Calculations on Sr3Ba3Sb2N2 in No. 194 with HSE06 yield a calculated band gap of 1.38 eV.
Calculations on TaHfN2 in No. 57 with RPBE yield an adsorption energy of H by RPBE of -0.775 eV.
With r2SCANh, we obtain for a neutral vacant Te site in ordered Cd0.2Zn0.8Te in No. 82 a change of the net moment by a vacancy of 0.00 μB.
Calculations on MoYN3 in No. 15 with HSE06 yield a calculated least direct gap of 3.20 eV, a calculated band gap with spin-orbit coupling of 3.01 eV, a density of 5.02 g/cm³ and an energy above competing phases of 1 meV/atom.
With r²SCAN, we obtain for InAg3 in No. 225 a volume of 18.4 Å³/atom. Measurements on InAg3 (Pm-3m) find a volume of 17.79 Å³/atom (diffraction).
Calculations on LaZnC in C2/m (compare: mixture) with RPBE against the same mixture relaxed again yield an energy in RPBE above the mixture of its competing phases of 26 meV per atom.
Calculations on LaSnO in P4/nmm with r2SCAN+rVV10 yield a volume of 23.1 Å³/atom.
Calculations on Zr5Al3C in P63/mcm with r2SCAN, harmonic yield a lowest optical phonon at Γ (negative if imaginary) by r2SCAN of 23 cm⁻¹, a highest phonon at Γ without the LO shift by r2SCAN of 657 cm⁻¹, a lowest phonon among the waves that double the cell (negative if imaginary) by r2SCAN of -7 cm⁻¹ and a top of the phonon spectrum by r2SCAN of 657 cm⁻¹.
Calculations on In3Zr5Mg in No. 193 with r²SCAN yield a net magnetic moment of 0.00 μB/atom.
With r2SCAN+rVV10, we obtain for Pb3Zr5 in No. 193 a net magnetic moment of 0.00 μB/atom.
Calculations on ScBiO4 in No. 13 with r2SCAN+rVV10 yield a density of 7.03 g/cm³, an energy above competing phases of 20 meV/atom and a cohesive energy of 5.20 eV/atom.
Calculations on a neutral vacant Cu site in příbramite (CuSbSe2) in No. 62 (at the Cu-rich extreme) with r²SCAN yield a formation energy of 0.25 eV.
Calculations on L12 Al3Zr with r²SCAN yield a formation energy of -0.50 eV/atom. Experiment gives Al3Zr (D023 tetragonal (tI16), I4/mmm) a formation enthalpy of -206.4 kJ/mol (298 K, solution calorimetry in liquid Al).
With DD-r2SCANH with spin-orbit coupling, we obtain for Cu2CdGeSe2S2 in C2 an excess of the least direct gap over the band gap by DD-r2SCANH of 0.00 eV.
Calculations on Dy2AsS in No. 59 with r2SCAN+rVV10 yield a shear modulus of 62 GPa and a Young's modulus of 153 GPa.
With r2SCAN+rVV10, we obtain for BiTi2 in No. 139 a largest atomic moment of 0.96 μB, a magnetisation of 0.17 T and a size of the spin polarisation at Fermi level of 38 %.
Calculations on ZnNdPO in No. 166 with r2SCAN+rVV10 yield a formation energy of -2.05 eV/atom.
With G0W0 from r2SCAN (with r2SCAN's spin-orbit coupling added), we obtain for In3TlS5 in No. 12 a calculated least direct gap by G0W0 with spin-orbit coupling of 2.84 eV and a calculated excess of the least direct gap over the band gap by G0W0 with spin-orbit coupling of 0.07 eV.
With r2SCAN+rVV10, we obtain for the (210) facet of Ga2Ag2Te3Se in No. 5 a surface energy of 0.45 J/m2.
With r2SCAN+rVV10, we obtain for UTl3F7 in No. 8 a shear modulus of 9 GPa and a Young's modulus of 25 GPa.
Calculations on Zn4Ca8Ge5Si3O28 in No. 1 with r2SCAN+rVV10 yield a volume of 12.6 Å³/atom.
Calculations on Y2GaSi in P21/m with r²SCAN yield a shear modulus of 62 GPa and a Young's modulus of 148 GPa.
Calculations on the (310) facet of Zn5Fe4 in No. 139 with r²SCAN yield a surface energy of 1.71 J/m2.
With r²SCAN, we obtain for the (001) surface of Bi31CrO32Se16 in Cmm2 a surface energy of 0.54 J/m2.
Calculations on Zn7Mg24SrS32 in No. 215 with r2SCANh yield a net magnetic moment of 0.00 μB/atom.
Calculations on AlSmCaO4 in No. 107 with r2SCAN+rVV10 yield a density-of-states mass of the electrons of 0.56 mₑ, a density-of-states mass of the holes of 3.24 mₑ, an electrons' least distance to the next band, among the states near their edge of 1.83 eV, an electron mass in the lightest direction of 0.50 mₑ, an electron mass in the heaviest direction of 0.74 mₑ and a distance from the electrons' edge to the other spin's of 0.00 eV.
Calculations on ZnScY in No. 129 with r²SCAN yield a formation energy of -0.25 eV/atom.
With HSE06, we obtain for Ca3N2 in R-3c a formation energy of -0.73 eV/atom. Experiment gives Ca3N2 (Ia-3) a formation enthalpy of -431 kJ/mol, or -0.893 eV/atom (298 K, Barin thermochemical tables).
Calculations on the (103) facet of MnMoZr in No. 74 with r²SCAN (remark: on (103), next to Mo and Zr) yield a barrier to splitting adsorbed H2 in r2SCAN of 0.02 eV and a transition-state energy for splitting H2 in r2SCAN of -0.40 eV.
Calculations on an interstitial N atom in GdCaO2 in No. 166 with r²SCAN (remark: with one O atom pushed out of its site, with the framework broken) yield a binding energy of one added N atom of 1.70 eV.
Calculations on TlO2H in No. 62 with DD-RSH-CAM with spin-orbit coupling yield a calculated band gap of 2.06 eV.
With r2SCAN+rVV10, we obtain for ZrTeSe in No. 11 a net magnetic moment of 0.00 μB/atom.